Simulation summary

In₃N₂P (I-4m2, #119)
functional: r2SCAN meta-GGA
V/N: 18.5 Å3/atom

Pd₂InF₈ (C2/m, #12)
functional: rVV10
V/N: 14.0 Å3/atom

AuPS₂ (Pm, #6), +1% biaxial strain parallel to (100)
functional: rev-vdW-DF2
V/N: 22.4 Å3/atom

HfWC (P31m, #157)
functional: r²SCAN+SOC
V/N: 13.9 Å3/atom

sodium metaborate (Cc, #9)
functional: DFT (PBEsol)
V/N: 13.2 Å3/atom
measured: NaBO2 (R-3c): volume = 11.08 Å³/atom (diffraction)

Hg₂As₃Br (C2/c, #15)
functional: DFT-LDA
V/N: 23.5 Å3/atom

ordered Zn₀.₇₅Hg₀.₂₅S (Amm2, #38)
functional: PET-OMAD-S (machine-learned potential)
V/N: 21.7 Å3/atom

NbPd₂ (C2/m, #12)
functional: mBEEF
V/N: 15.3 Å3/atom

YLuO₂H₂ (P-4m2, #115)
functional: MS1
V/N: 11.8 Å3/atom

In₂GaP₃ (I-4m2, #119), at 8 GPa
functional: DFT (PBEsol)
V/N: 21.5 Å3/atom

AlPtNiZn (I-4m2, #119)
functional: AM05
V/N: 12.9 Å3/atom

Ca₃GaO (Pm-3m, #221)
functional: MACE-MPA-0 (machine-learned potential)
V/N: 22.2 Å3/atom

PdNiAs (P-62m, #189)
functional: r²SCAN+rVV10
V/N: 13.6 Å3/atom

iron monophosphide (I4₁md, #109)
functional: HSEsol
remark: doubtful
V/N: 11.6 Å3/atom
measured: FeP (Pna21): volume = 11.65 Å³/atom (diffraction)

Mg₂Zn₃S₄Te (R3m, #160)
functional: r²SCAN+rVV10+SOC
V/N: 22.3 Å3/atom

Ga₆AlAsSb₆ (Imm2, #44), -0.5% [100] uniaxial strain
functional: PET-OMAD-S (machine-learned potential)
V/N: 27.6 Å3/atom

TaNi₂ (Fd-3m, #227)
functional: DFT-LDA
V/N: 12.2 Å3/atom
measured: TaNi2 (I4/mmm): volume = 13.11 Å³/atom (diffraction)

antimony telluride (C2/m, #12)
functional: DFT-LDA
V/N: 30.9 Å3/atom
measured: Sb2Te3 (R-3m): volume = 31.97 Å³/atom (302 K, diffraction)

Pd2PtIn3 (P-3m1)
functional: WC
V/N: 17.7 Å3/atom

SnGe₅Se₅Te (P3m1, #156), at 0.5 GPa
functional: r²SCAN+SOC
V/N: 24.8 Å3/atom

ZrAuGa (P6₃mc, #186)
functional: DFT (PBEsol)
V/N: 18.1 Å3/atom

SrHg₂Ge₂ (I4/mmm, #139)
functional: OFR2
V/N: 24.3 Å3/atom

Re2NiSn3 (Cmmm)
functional: optPBE-vdW
V/N: 20.0 Å3/atom

Rh₂InSn (P4/mmm, #123)
functional: r2SCAN meta-GGA
V/N: 16.7 Å3/atom

Sb₄Se₃ (Pnma, #62), at 2 GPa
functional: rVV10
V/N: 29.8 Å3/atom

ordered ZnSe₀.₅Te₀.₅ (Pmm2, #25)
functional: Stillinger-Weber (force field)
V/N: 25.6 Å3/atom

A15 vanadium-gallium
functional: r2SCAN meta-GGA
V/N: 13.4 Å3/atom

SrTa2O6 (P-31m)
functional: MACE-MPA-0 (machine-learned potential)
V/N: 14.9 Å3/atom
measured: SrTa2O6 (Pnma): volume = 13.12 Å³/atom (diffraction)

V₂WGe₂Si₄ (C222, #21)
functional: PET-MAD-S 1.6 (machine-learned potential)
V/N: 13.3 Å3/atom

Cd3HgTe4 (R3m), +0.75% uniaxial strain along [1-100]
functional: r2SCAN meta-GGA
V/N: 35.4 Å3/atom

ordered ZnTe₀.₂₅Se₀.₇₅ (Pm-3m, #221)
functional: DFT (PBEsol)
V/N: 19.5 Å3/atom

AlBN₂ (Pmc2₁, #26)
functional: DFT (PBEsol)
V/N: 8.0 Å3/atom